DFT results

| Compound | Symmetry | Theory | Result | experimental value |
|---|---|---|---|---|
| AcCoSn2 | Cmcm | DFT (r2SCAN) | nearest-neighbour bond length d(Co–Sn) 2.54 Å; nearest-neighbour bond length d(Ac–Sn) 3.50 Å | - |
| sodium zinc trihydroxide | P4_2bc | r2SCAN shifted to the HSE06 gap | static index of refraction (electronic only) 1.57; optical permittivity ε_opt 2.46; refractive index n (λ = 589 nm) 1.59; optical anisotropy Δn in the long-wavelength limit 0.015; optical anisotropy Δn (589 nm) 0.016; Abbe number (νd) 52 | - |
| ZrGeTe | P4/nmm | hybrid DFT (HSE06) | calculated band gap 0.0 eV | band gap = 0 eV (tetragonal ZrSiS-type (PbFCl-type), metallic, no gap) |
| CaCu3Ga2Ta2O12 | Pn-3 | r2SCAN+U | cell volume per atom 10 A^3/atom | - |
| Mg2Ag7ZnSb2 | Cmmm | DFT (r2SCAN) | nearest-neighbour Ag–Ag distance 2.84 Å; nearest-neighbour bond length d(Ag–Zn) 2.85 Å; nearest-neighbour bond length d(Mg–Ag) 2.86 Å; nearest-neighbour bond length d(Ag–Sb) 2.89 Å | - |
| SrCaCoN2 | C2/m | DFT (r2SCAN) | mh* (∥ b) 1.4 m0 | - |
| La3Al4Si6 | P-3m1 | DFT (r2SCAN) | La 5d electron count per atom (filled states) 2.2; barycentre of the filled part of the La 5d band referenced to the Fermi energy -2.65 eV; La 4f electron count per atom (filled states) 0.2; barycentre of the filled part of the La 4f band referenced to the Fermi energy -1.84 eV; Al 3p electron count per atom (filled states) 1.9; barycentre of the filled part of the Al 3p band referenced to the Fermi energy -4.72 eV | - |
| InPuBr4 | C2/c | r2SCAN+U | EFG Vzz (In) -1.96 ×10²¹ V/m²; indium electric field gradient (EFG) asymmetry parameter 0.35; magnitude of the In quadrupole coupling constant 36.5 MHz; frequency of the uppermost In NQR line 6.03 MHz | - |